Calculated properties

Calculations on rhombohedral SrAsFeCrO₆ (space group R3) with PET-OMat-S (machine-learned potential) (remark: without LO-TO splitting) yield a maximum zone-center phonon frequency (no LO-TO splitting) of 709 cm⁻¹.
With GFN1-xTB (tight binding), we obtain for InN (indium nitride) (uniaxial ε_[0001] = +3%, ε⊥ = 0) (remark: without LO-TO splitting) a maximum zone-center phonon frequency (no LO-TO splitting) of 419 cm⁻¹. When InN (F-43m) is measured, the highest zone-centre phonon is 457 cm⁻¹ (film, Raman scattering).
Calculations on orthorhombic Cs₂LiTe₃ (space group Cmcm) with PET-OMat-S (machine-learned potential) (remark: without LO-TO splitting) yield a maximum zone-center phonon frequency (no LO-TO splitting) of 377 cm⁻¹.
Calculations on rhombohedral CdZnSSe (space group R3m) (biaxially strained by -1% in the (0001) plane) with PET-OMat-S (machine-learned potential) (remark: without LO-TO splitting) yield a maximum zone-center phonon frequency (no LO-TO splitting) of 263 cm⁻¹.
Calculations on rock-salt lanthanum arsenide ((001)-plane biaxial strain: -3.6%, cell clamped out of plane) with CHGNet 0.3.0 (machine-learned potential) (remark: without LO-TO splitting) yield a maximum zone-center phonon frequency (no LO-TO splitting) of 108 cm⁻¹.
With DFT-r2SCAN, we obtain for LuTaO4 (space group P-4m2) (remark: without LO-TO splitting) a maximum zone-center phonon frequency (no LO-TO splitting) of 675 cm⁻¹.
With DFT-PBE, we obtain for hexagonal WP (tungsten phosphide) (space group P-6m2) (biaxially strained by +1.5% in the (0001) plane) (remark: without LO-TO splitting) a maximum zone-center phonon frequency (no LO-TO splitting) of 390 cm⁻¹.
With SevenNet-0 (machine-learned potential), we obtain for an ultrathin sheet of MoTe₄Br (uniaxial ΔL/L0 = -1% along the in-plane direction orthogonal to a shortest lattice vector) (remark: without LO-TO splitting) a maximum zone-center phonon frequency (no LO-TO splitting) of 205 cm⁻¹.
Calculations on trigonal SrSn₂Si₂ (space group P-3m1) with MACE-MPA-0 (machine-learned potential) (remark: without LO-TO splitting) yield a maximum zone-center phonon frequency (no LO-TO splitting) of 234 cm⁻¹.
Calculations on tetragonal ordered In₀.₂₅Ga₀.₇₅N (space group P-4m2) (biaxially strained by +1.2% in the (001) plane) with DFT-PBEsol (remark: without LO-TO splitting) yield a maximum zone-center phonon frequency (no LO-TO splitting) of 650 cm⁻¹.
Calculations on cubic BeBi₃PS₄ (space group P-43m) with PET-OMat-S (machine-learned potential) (remark: without LO-TO splitting) yield a maximum zone-center phonon frequency (no LO-TO splitting) of 598 cm⁻¹.
With SevenNet-0 (machine-learned potential), we obtain for rhombohedral LiSbSe₂ (space group R-3m) (remark: without LO-TO splitting) a maximum zone-center phonon frequency (no LO-TO splitting) of 217 cm⁻¹.